* wurtzite cadmium(II) telluride (#186), started as Cmc21: PBE0 calculated band-gap energy 2.15 eV; vs experimental value: CdTe (wurtzite, P63mc): band gap 1.53 eV (nanostructure, micro-photoluminescence)
* zinc-blende GaP (F-43m): rSCAN calculated band-gap energy 1.90 eV; vs experimental value: band gap 2.3 eV (zinc-blende, indirect)
* orthorhombic GeH<sub>2</sub>SnV<sub>2</sub> (#25): DFT (PBEsol) ΔE<sub>f</sub> -0.14 eV per atom
* cubic NbPtRu<sub>2</sub> (#225): DFT-LDA lowest optical phonon frequency at Γ (imaginary shown as negative) 126.0 cm^-1
* rock-salt silver(I) chloride (#225), -0.8% uniaxial strain along [001]: DFT (PBE) density ρ 5.411 g/cm^3, mean NN distance 2.780 Å, shortest Ag–neighbor distance in the first coordination shell 2.780 Å, longest center-to-vertex distance in the Ag coordination polyhedron 2.812 Å, average lateral strain 0.343 %; vs experimental value: unstrained AgCl (cerargyrite, Fm-3m): density 5.5 g/cm³ (specific gravity, rounded)
* SrCaTi2O6 (P4/mmm), on the lattice of SrCaZr2O6: DFT (PBE) (remark: doubtful) effective mass of electrons 0.68 m_0
* trigonal CaPPb<sub>2</sub>Sb (#156): PET-MAD-S 1.6 (machine-learned potential) bulk elastic modulus 28 GPa
* orthorhombic ordered Ta<sub>0.5</sub>Nb<sub>0.5</sub>W (#47): DFT (PBEsol) bulk elastic modulus 263 GPa
* cubic KCdF3 (Pm-3m): PBEsol0 calculated band-gap energy 5.16 eV
* rhombohedral ordered CoGe<sub>0.25</sub>Si<sub>0.75</sub> (#146), -1% biaxial strain in the (0001) plane: r2SCAN meta-GGA cell length a 6.191 Å, lattice parameter c 7.775 Å, density ρ 7.577 g/cm^3, mean NN distance 2.300 Å, shortest Co–neighbor distance in the first coordination shell 2.286 Å, longest center-to-vertex distance in the Co coordination polyhedron 2.753 Å
* rhombohedral Fe<sub>2</sub>MgScY<sub>4</sub> (#166), on the lattice of MgY4ScOs2: DFT (PBEsol) net spin moment 0.27 μB/atom
* tetragonal N<sub>5</sub>Nb<sub>2</sub>Ti<sub>2</sub>V (#107): PET-OMat-S (machine-learned potential) (remark: without LO-TO splitting) top zone-centre optical mode 653 cm^-1
* W2MoSi6 (C222), +1% biaxial strain in the (100) plane: PET-OMAD-S (machine-learned potential) cell volume per atom 13.5 A^3/atom
* orthorhombic Si<sub>2</sub>N<sub>2</sub>O (disilicon dinitride oxide) (#36), +2% uniaxial strain along [100]: SCAN calculated band-gap energy 5.19 eV
* YInN2 (P4/mmm), +2% biaxial strain in the (001) plane, other dimensions held: PET-OMat-S (machine-learned potential) strain energy per atom 11.19 meV per atom, mean biaxial stress (tension positive) 6.002 GPa
* rock-salt GeS (Fm-3m): DFT-LDA cell volume per atom 18.5 A^3/atom; vs experimental value: GeS (Pnma): volume 20.48 Å³/atom (diffraction)